Task: estimate the PBE result for CsCl-type RuSi (Pm-3m).
Answer: lattice parameter a 2.935 Å, ρ 8.479 g/cc, average nearest-neighbor distance ⟨dNN⟩ 2.542 Å, shortest Si nearest-neighbour distance 2.542 Å and longest Si–X distance (X = first-shell neighbor) 2.542 Å
As measured, RuSi (Pm-3m) has a = 2.909 Å (CsCl type) and a density of 8.5 g/cm³ (β, B2).

Q: What does PBEsol give for C1 Hg1 K4 S1 (R3m)?
A: The lattice parameter a is 5.373 Å, the c-axis length is 25.05 Å, the ρ is 3.190 g/cc, the average nearest-neighbor distance ⟨dNN⟩ is 2.693 Å, the shortest Hg nearest-neighbour distance is 1.995 Å and the longest Hg–X distance (X = first-shell neighbor) is 1.995 Å.

Q: What does LDA give for HfTiO4 (I-4m2)?
A: The lattice parameter a is 3.850 Å, the c-axis length is 9.955 Å, the ρ is 6.535 g/cc, the average nearest-neighbor distance ⟨dNN⟩ is 1.963 Å, the shortest O nearest-neighbour distance is 1.953 Å and the longest O–X distance (X = first-shell neighbor) is 2.122 Å.
Measurements on HfTiO4 (Pbcn) find a density of 7.21 g/cm³.

Q: What does PBEsol give for Lu1 O4 Ta1 (P-4m2)?
A: The lattice parameter a is 3.528 Å, the ρ is 10.72 g/cc and the average nearest-neighbor distance ⟨dNN⟩ is 2.067 Å.
In the lab, Lu1 O4 Ta1 (phase not stated) shows a density of 9.75 g/cm³.

Task: estimate the PBE+D3(BJ) result for S1 Se1 Sn1 (P-3m1) (+1.5% (0001) biaxial strain).
Answer: lattice parameter a 3.811 Å, c-axis length 11.62 Å, ρ 5.221 g/cc, average nearest-neighbor distance ⟨dNN⟩ 2.658 Å, shortest S nearest-neighbour distance 2.627 Å and longest S–X distance (X = first-shell neighbor) 2.627 Å
Experiment gives unstrained S1 Se1 Sn1 (CdI2 type (C6), P-3m1) a = 3.716 Å.

Q: What does r²SCAN give for ordered Cd0.5Zn0.5Te (P-4m2)?
A: The lattice parameter a is 4.462 Å, the c-axis length is 6.386 Å, the ρ is 5.656 g/cc, the average nearest-neighbor distance ⟨dNN⟩ is 2.707 Å and the minimum distance from Cd to any other atom is 2.821 Å.

Q: What does PBEsol give for C3 Hf1 Nb4 (P63/mmc) (-3% (0001) biaxial strain)?
A: The lattice parameter a is 3.029 Å, the c-axis length is 25.88 Å, the ρ is 9.468 g/cc, the average nearest-neighbor distance ⟨dNN⟩ is 2.266 Å, the shortest Nb nearest-neighbour distance is 2.127 Å and the longest Nb–X distance (X = first-shell neighbor) is 2.206 Å.

Q: What does PBEsol give for Ge1 O6 Sn1 Zn2 (R3) (+3% [0001] uniaxial strain)?
A: The lattice parameter a is 5.124 Å, the c-axis length is 13.99 Å, the ρ is 6.548 g/cc, the average nearest-neighbor distance ⟨dNN⟩ is 1.951 Å, the shortest Ge nearest-neighbour distance is 1.902 Å and the longest Ge–X distance (X = first-shell neighbor) is 1.957 Å.

Task: estimate the r²SCAN result for Hg1 In1 Pt1 (P3m1) (-1.2% (0001) biaxial strain).
Answer: lattice parameter a 4.515 Å, c-axis length 11.22 Å, ρ 12.84 g/cc, average nearest-neighbor distance ⟨dNN⟩ 2.748 Å, shortest Hg nearest-neighbour distance 2.755 Å and longest Hg–X distance (X = first-shell neighbor) 3.258 Å

Q: What does r²SCAN give for Al1 Ga6 In1 Sb8 (F-43m)?
A: The lattice parameter a is 12.39 Å, the ρ is 5.358 g/cc, the average nearest-neighbor distance ⟨dNN⟩ is 2.671 Å, the shortest In nearest-neighbour distance is 2.772 Å and the longest In–X distance (X = first-shell neighbor) is 2.772 Å.

Task: estimate the PBE result for Cl1 Cs1 O3 (Pmn21) (+3% (100) biaxial strain).
Answer: lattice parameter a 6.415 Å, lattice parameter b 4.851 Å, c-axis length 7.106 Å, ρ 3.249 g/cc, average nearest-neighbor distance ⟨dNN⟩ 1.865 Å and shortest Cl nearest-neighbour distance 1.510 Å
When unstrained Cl1 Cs1 O3 (R3m) is measured, the density is 3.57 g/cm³.

Q: What does PBEsol give for HgGeO3 (R32)?
A: The lattice parameter a is 5.503 Å, the c-axis length is 13.45 Å, the ρ is 9.070 g/cc, the average nearest-neighbor distance ⟨dNN⟩ is 1.993 Å, the shortest Hg nearest-neighbour distance is 2.195 Å and the longest Hg–X distance (X = first-shell neighbor) is 2.195 Å.

Task: estimate the PBE result for Mn1 Nb1 P1 (Pnma) (-2% [010] uniaxial strain).
Answer: lattice parameter a 6.233 Å, lattice parameter b 3.504 Å, c-axis length 7.214 Å, ρ 7.539 g/cc, average nearest-neighbor distance ⟨dNN⟩ 2.386 Å and shortest Mn nearest-neighbour distance 2.287 Å
In the lab, Mn1 Nb1 P1 (orthorhombic Pnma) shows a = 6.166, b = 3.533, c = 7.22 Å (9 K, Pnma setting, diffraction, on the paper's own axes).

Task: estimate the PBEsol result for ordered CoGe0.25Si0.75 (R3) (+2% (0001) biaxial strain).
Answer: lattice parameter a 6.397 Å, c-axis length 7.620 Å, ρ 7.244 g/cc, average nearest-neighbor distance ⟨dNN⟩ 2.316 Å, shortest Co nearest-neighbour distance 2.312 Å and longest Co–X distance (X = first-shell neighbor) 2.803 Å

Q: What does PBEsol give for strontianite (SrCO3) (Pnma)?
A: The lattice parameter a is 5.951 Å, the lattice parameter b is 5.103 Å, the c-axis length is 8.414 Å, the ρ is 3.838 g/cc and the average nearest-neighbor distance ⟨dNN⟩ is 1.546 Å.
In the lab, it shows a = 6.02, b = 5.093, c = 8.376 Å (diffraction, on the paper's own axes) and a density of 3.7 g/cm³ (288 to 298 K).

Q: What does r²SCAN give for SiO2 (P6222) (-0.75% uniaxial strain along [1-100])?
A: The lattice parameter a is 5.035 Å, the c-axis length is 5.566 Å, the ρ is 2.439 g/cc, the average nearest-neighbor distance ⟨dNN⟩ is 1.608 Å, the shortest O nearest-neighbour distance is 1.607 Å and the longest O–X distance (X = first-shell neighbor) is 1.609 Å.
In the lab, unstrained SiO2 (β-quartz (high temperature), P6222) shows a = 4.999, c = 5.457 Å (high-temperature phase). In the lab, unstrained SiO2 (β-quartz, P6222) shows a density of 2.53 g/cm³.

Task: estimate the PBE result for Al2 Fe6 Ho3 (Im-3m).
Answer: lattice parameter a 8.972 Å

Task: estimate the PBEsol result for NiHgAl4 (R-3m).
Answer: lattice parameter a 4.137 Å, c-axis length 21.11 Å, ρ 5.847 g/cc, average nearest-neighbor distance ⟨dNN⟩ 2.436 Å, shortest Hg nearest-neighbour distance 2.668 Å and longest Hg–X distance (X = first-shell neighbor) 2.844 Å

Task: estimate the rev-vdW-DF2 result for 1T-CrTe2.
Answer: lattice parameter a 3.796 Å, c-axis length 6.059 Å, ρ 6.748 g/cc, average nearest-neighbor distance ⟨dNN⟩ 2.683 Å and minimum distance from Cr to any other atom 2.683 Å
Experiment gives CrTe2 (P-3m1) a = 3.79, c = 6.1 Å (1T, quoted from earlier experiment).

Q: What does PBE give for ordered Zr0.5Ti0.5O2 (I-4m2) (-1.5% [001] uniaxial strain)?
A: The lattice parameter a is 3.938 Å, the c-axis length is 10.11 Å, the ρ is 4.302 g/cc, the average nearest-neighbor distance ⟨dNN⟩ is 1.995 Å, the shortest Ti nearest-neighbour distance is 1.974 Å and the longest Ti–X distance (X = first-shell neighbor) is 2.001 Å.
Measurements on unstrained Zr0.5Ti0.5O2 (orthorhombic, Pbcn) find a density of 5.15 g/cm³ (theoretical density from unit cell).

Q: What does PBE+U give for Cs4 O5 V2 (C2/c)?
A: The lattice parameter a is 7.661 Å, the lattice parameter b is 18.50 Å, the c-axis length is 7.772 Å and the lattice angle β of the conventional cell is 104.4 deg.

Task: estimate the PBEsol result for Mg2 O3 Zn1 (I4/mmm) (-0.8% (001) biaxial strain).
Answer: lattice parameter a 2.972 Å, c-axis length 12.76 Å, ρ 4.774 g/cc, average nearest-neighbor distance ⟨dNN⟩ 2.102 Å, shortest Mg nearest-neighbour distance 2.102 Å and longest Mg–X distance (X = first-shell neighbor) 2.119 Å

Q: What does PBE give for TaNbAsP (Imm2) (at 5 GPa)?
A: The lattice parameter a is 3.363 Å, the lattice parameter b is 3.396 Å, the c-axis length is 11.47 Å, the ρ is 9.624 g/cc, the average nearest-neighbor distance ⟨dNN⟩ is 2.542 Å and the shortest P nearest-neighbour distance is 2.513 Å.

Q: What does PBEsol give for Sb3GaAs4 (P3m1) (at 2 GPa)?
A: The lattice parameter a is 4.694 Å, the c-axis length is 11.38 Å, the ρ is 5.619 g/cc, the average nearest-neighbor distance ⟨dNN⟩ is 2.680 Å, the shortest As nearest-neighbour distance is 2.615 Å and the longest As–X distance (X = first-shell neighbor) is 2.814 Å.